Computed values

Al3NP2 (P3m1), (11-20) in-plane biaxial strain of +0.8% | PBEsol | lowest optical phonon at the zone centre (negative if imaginary): 88.74 cm⁻¹
Ni3PdIn2 (P-6m2) | MACE-MPA-0 (machine-learned potential) | bulk modulus: 99 GPa
MgIn2S4 (Fd-3m) | HSE06@PBE | calculated smallest direct gap: 2.702 eV
antiperovskite K3AuO, external pressure of 1.5 GPa | r2SCAN | volume: 27 Å³ per atom; vs expt.: K3AuO (Pm-3m) at ambient pressure: volume = 28.78 Å³/atom (diffraction)